First-principles data

Q: What does GGA-PBEsol give for a (111) film of In (about 9 Å thick, with Ag for the outermost In)?
A: The vacuum work function is 4.14 eV.

Task: estimate the r²SCAN result for a (010) slab of pyrite-type palladium diselenide (12.5 Å slab).
Answer: vacuum work function 5.05 eV
As measured, PdSe2 (puckered pentagonal layered, Pbca) has a work function of 4.88 eV (film, 20 layers, Kelvin probe force microscopy).

Task: estimate the r2SCAN+rVV10 result for a (112̄0) slab of NiAs-type lanthanum monoiodide (4.0 Å slab).
Answer: vacuum work function 2.72 eV

Q: What does r²SCAN give for a (100) slab of WMo₅ (space group C2/m) (11.5 Å slab)?
A: The vacuum work function is 4.05 eV.

Task: estimate the GGA-PBEsol result for a two-dimensional crystal of C (carbon) (+3.2% in-plane biaxial strain) (remark: doubtful).
Answer: vacuum work function 4.57 eV

Q: What does WC give for a (110) slab of CsCl-type TiZn (6.6 Å slab)?
A: The vacuum work function is 4.41 eV.

Task: estimate the HSE06 result for a (001) slab of FeSi-type ruthenium monosilicide (space group P2₁3) (7.0 Å slab).
Answer: vacuum work function 4.76 eV

Q: What does LDA give for the (110) surface of NiCuAl (space group I4mm) (8.2 Å film)?
A: The vacuum work function is 4.92 eV.